Simulation summary

Crystal  Symmetry  Functional  Remark  Formation energy [eV/atom]  observed
CO2  C2/c  r²SCAN  doubtful: it includes the strain energy of another functional's geometry  -0.82  -
ScGe2SbSe5  P3m1  LDA  doubtful: it includes the strain energy of another functional's geometry  -0.63  -
HfNbSiGeO8  Cm  r²SCAN  doubtful: it includes the strain energy of another functional's geometry  -2.66  -
NbZrC2  P3m1  MACE-MPA-0 (machine-learned potential)  -  -0.26  -
Pb2NbSnO6  P4/mmm  SCAN  doubtful: it includes the strain energy of another functional's geometry  -1.85  -
Ge5SiN8  I-4  PBEsol  -  -0.28  -
SnSi5C6  P3m1  PW91  doubtful: it includes the strain energy of another functional's geometry  0.00  -
Ta3VB4  Pm  PET-OMat-S (machine-learned potential)  -  -0.79  -
Ba2LaSbO6  C2/m  LDA  doubtful: it includes the strain energy of another functional's geometry  -2.94  -
PbTiO3  P4mm  PBEsol  -  -2.39  formation enthalpy -1194 kJ/mol (298 K, Kubaschewski's thermochemical tables)
HfNbSi2  Pmmm  LDA  doubtful: it includes the strain energy of another functional's geometry  -0.45  -
SnPtS4  P2/m  LDA  doubtful: it includes the strain energy of another functional's geometry  -0.54  -
AlBP2  C2/m  SCAN  doubtful: it includes the strain energy of another functional's geometry  -0.06  -
ordered Mg0.5Zn0.5I2  P2/m  PBE+D3(BJ)  -  -1.06  -
GeZr2O6  C222  PBE  -  -2.67  -
ordered Ba0.5Sr0.5WO3  P4/mmm  LDA  doubtful: it includes the strain energy of another functional's geometry  -2.99  -
Mn2SeTe  P-6m2  PBE  doubtful  -0.24  -
RbRu2O6  Fd-3m  PBEsol  doubtful  -1.19  -
Ge2BiTaO6  Amm2  MACE-MPA-0 (machine-learned potential)  -  -1.82  -
HfTiSe4  Cmmm  MACE-MPA-0 (machine-learned potential)  -  -1.07  -
Al2InGa3N3Sb3  P31m  MACE-MPA-0 (machine-learned potential)  -  -0.19  -
Ni6BSi2  P-62m  PBE  -  -0.48  -
Pb2SbBr  P4/mmm  PET-MAD-S 1.6 (machine-learned potential)  -  -0.33  -
V3ReS8  Pmm2  PBE  doubtful: it includes the strain energy of another functional's geometry  -0.81  -
ordered Hf0.75Ti0.25O2  Amm2  PW91  doubtful: it includes the strain energy of another functional's geometry  -3.32  -
CaCuSe2  P4/mmm  WC  -  -0.90  -
ReGa3  P42/mnm  PBEsol  -  -0.08  -
HfZr3CN3  Amm2  PBEsol  -  -1.75  -
ZnSnO2  P21/m  rev-vdW-DF2  -  -1.34  -
Rb2CaZnF6  P4/mmm  LDA  -  -3.37  -
Cd3Al  P-6m2  PBE  -  0.09  -
BaPbCu4O4  I-4m2  PBEsol  -  -1.01  -